Simulation summary

Formula, Theory, Curie Weiss temperature [K], experiment
cubic double perovskite Ba2YRuO6, r2SCAN, -265, Curie-Weiss temperature = -571 K